compound & symmetry & case & experimental value & method & result \\
\hline
CdI2-type GeI2 & P-3m1 & structure relaxed with r2SCAN+rVV10 & band gap 2.59 eV (optical measurement) & LC-ωPBE & calculated least direct gap 6.88 eV \\
GdK3F6 & P2_1/c & - & - & PBEsol & volume 18.8 Å³/atom \\